Simulation summary

| formula | symmetry | functional | volume [Å³/atom] | experiment |
|---|---|---|---|---|
| ScTaB4 | P6/mmm | r2SCAN meta-GGA | 9.4 | - |
| Na2NiBeGa4As3 | R3m | r2SCAN meta-GGA | 19.3 | - |
| GeTe | P63mc | r2SCAN+rVV10 | 37.4 | GeTe (Fm-3m): volume = 27.16 Å³/atom (diffraction) |
| magnesium metaborate | R-3 | r2SCAN meta-GGA | 8.3 | - |
| Ta3C2 | R-3m | r2SCAN+rVV10 | 12.6 | - |
| B22P3S4 | P-3m1 | r2SCAN meta-GGA | 10.4 | - |
| Mg2AgB3 | Cmcm | r2SCAN meta-GGA | 11.6 | - |
| ordered Mg0.5Cd0.5B12C2 | Imm2 | r2SCAN meta-GGA | 7.4 | - |
| hafnium oxide | P21/c | r2SCANh | 11.6 | HfO2 (Fm-3m): volume = 11.15 Å³/atom (diffraction) |
| Ba3HfTi2O9 | P-3m1 | r2SCAN meta-GGA | 13.3 | - |
| aluminum monosulfide | P63/mmc | HSE06+D3 | 20.9 | - |
| spinel cadmium thioaluminate | - | r2SCAN meta-GGA | 19.5 | CdAl2S4 (I-4): volume = 22.82 Å³/atom (diffraction) |
| LiBeP | P63mc | HSE06+D3 | 11.1 | LiBeP (P4/nmm): volume = 13.15 Å³/atom (diffraction) |
| YCoWO6 | Pna21 | r2SCAN+rVV10 | 10.9 | - |
| Na12MgZn12In4Ge16 | I-43m | r2SCAN meta-GGA | 21.4 | - |
| InGe3Te | R-3m | r2SCAN+rVV10 | 27.5 | - |
| Cs14Rb4O7 | P-3 | r2SCAN meta-GGA | 51.0 | - |
| RbCu2VTe4 | Ama2 | r2SCAN+rVV10 | 29.6 | - |
| Y2BeSi3 | P6/mmm | r2SCAN meta-GGA | 18.0 | - |
| TaFeAs | F-43m | r2SCAN meta-GGA | 15.1 | - |
| HfTa8Pt8AuGa9 | P31m | r2SCAN meta-GGA | 18.4 | - |
| A7 phosphorus | R-3m | r2SCAN+rVV10 | 15.8 | P (Cmce): volume = 19.03 Å³/atom (293 K, diffraction) |
| Cu3VSeS3 | Pmn21 | r2SCAN+rVV10 | 18.2 | - |
| TiGeO4 | P21212 | r2SCAN+rVV10 | 9.6 | - |
| Sc2SnTe3Se | R3m | r2SCAN meta-GGA | 30.3 | - |
| tungsten | Pm-3n | r2SCAN meta-GGA | 16.1 | volume = 16.42 Å³/atom (diffraction) |
| Pt3TeSe3 | R3m | vdW-DF3-opt2 | 20.8 | - |
| wadsleyite (Mg2SiO4) | Imma | r2SCAN meta-GGA | 9.6 | volume = 9.61 Å³/atom (diffraction) |
| BaPt4Sn6P6 | R-3 | r2SCAN meta-GGA | 20.4 | - |
| CdGa2SnP4 | I-42m | r2SCAN+rVV10 | 22.5 | - |
| 1T-TaS2 | P-3m1 | optB86b-vdW | 19.2 | TaS2 (Fmm2): volume = 35.06 Å³/atom (diffraction) |
| ScCoSi | Pnma | r2SCAN meta-GGA | 14.5 | - |